DFT results

monoclinic Al₂CdTe₄ (space group Pc) by HSE06 with spin-orbit coupling where it matters, averaged at 300 K, over all directions → average hole effective mass (HSE06) 0.72 m_0
tetragonal AlBeMgAgTe₄ (space group I4̄) by HSE06 with spin-orbit coupling where it matters, averaged at 300 K, over all directions → average hole effective mass (HSE06) 0.59 m_0
Mg3ZnO4 (space group I4/mmm), carriers: holes by HSE06 with spin-orbit coupling where it matters, averaged at 300 K, over all directions → average hole effective mass (HSE06) 0.83 m_0
orthorhombic Hg₂AgBS₄ (space group Pmn2₁) by HSE06 with spin-orbit coupling where it matters, averaged at 300 K, over all directions → average hole effective mass (HSE06) 1.17 m_0
RaAgAuGeS4 (space group C2), carriers: holes by HSE06 with spin-orbit coupling where it matters, averaged at 300 K, over all directions → average hole effective mass (HSE06) 0.49 m_0
3C-SiC (space group F-43m) by HSE06 with spin-orbit coupling where it matters, averaged at 300 K → average hole effective mass (HSE06) 0.68 m_0 [measured: hole mass = 0.45 m_e (3C)]
orthorhombic AlSiCN (space group Pmn2₁), carriers: holes by HSE06 with spin-orbit coupling where it matters, averaged at 300 K → average hole effective mass (HSE06) 0.61 m_0
Ag2HgGeSe3S (space group Cm) by HSE06 with spin-orbit coupling where it matters, averaged at 300 K, over all directions → average hole effective mass (HSE06) 0.55 m_0
monoclinic AlBeAgTe₃ (space group Cc), carriers: holes by HSE06 with spin-orbit coupling where it matters, averaged at 300 K, over all directions → average hole effective mass (HSE06) 0.50 m_0
orthorhombic InSe (space group Pnnm), carriers: holes by HSE06 with spin-orbit coupling where it matters, averaged at 300 K, over all directions → average hole effective mass (HSE06) 0.57 m_0 [measured: InSe (3-layer polytype, R3m): hole mass = 0.73 m_e (in the basal plane, photoluminescence of acceptor levels)]
monoclinic AgGePH₃I₃ (space group Cc), carriers: holes by HSE06 with spin-orbit coupling where it matters, averaged at 300 K, over all directions → average hole effective mass (HSE06) 0.66 m_0
tetragonal AlZn₂AgTe₄ (space group I4̄2m) by HSE06 with spin-orbit coupling where it matters, averaged at 300 K, over all directions → average hole effective mass (HSE06) 0.52 m_0
MgBe3Te4 (space group Pmn21), carriers: holes by HSE06 with spin-orbit coupling where it matters, averaged at 300 K, over all directions → average hole effective mass (HSE06) 0.48 m_0
TmAuS2 (space group Pnma) by HSE06 with spin-orbit coupling where it matters, averaged at 300 K, over all directions (remark: without spin-orbit coupling) → average hole effective mass (HSE06) 0.87 m_0
monoclinic NH₄TlGe₂Cl₆ (space group Pc), carriers: holes by HSE06 with spin-orbit coupling where it matters, averaged at 300 K, over all directions → average hole effective mass (HSE06) 0.61 m_0
orthorhombic ordered Ga₀.₇₅Al₀.₂₅N (space group Amm2) by HSE06 with spin-orbit coupling where it matters, averaged at 300 K, over all directions → average hole effective mass (HSE06) 0.93 m_0
orthorhombic ordered Mg₀.₅Zn₀.₅BeTe₂ (space group C222₁) by HSE06 with spin-orbit coupling where it matters, averaged at 300 K, over all directions → average hole effective mass (HSE06) 0.56 m_0
rhombohedral Mg₃CaTe₄ (space group R3̄m) by HSE06 with spin-orbit coupling where it matters, averaged at 300 K, over all directions → average hole effective mass (HSE06) 0.51 m_0
monoclinic Mg₂CaAsP (space group P2₁/m), carriers: holes by HSE06 with spin-orbit coupling where it matters, averaged at 300 K, over all directions → average hole effective mass (HSE06) 0.52 m_0
monoclinic ordered Mg₀.₄Cd₀.₂Zn₀.₄S (space group C2) by HSE06 with spin-orbit coupling where it matters, averaged at 300 K, over all directions → average hole effective mass (HSE06) 1.23 m_0
triclinic ordered AgSn₀.₂₅Ge₀.₇₅PH₃I₂Br (space group P1) by HSE06 with spin-orbit coupling where it matters, averaged at 300 K, over all directions → average hole effective mass (HSE06) 0.83 m_0
orthorhombic Al₃AsS₃ (space group Pmn2₁) by HSE06 with spin-orbit coupling where it matters, averaged at 300 K, over all directions → average hole effective mass (HSE06) 0.42 m_0
monoclinic ordered Mg₀.₅Zn₀.₅BeSe₂ (space group Pc), carriers: holes by HSE06 with spin-orbit coupling where it matters, averaged at 300 K, over all directions → average hole effective mass (HSE06) 0.83 m_0
rhombohedral PbSrS₂ (space group R3̄m) by HSE06 with spin-orbit coupling where it matters, averaged at 300 K, over all directions → average hole effective mass (HSE06) 0.41 m_0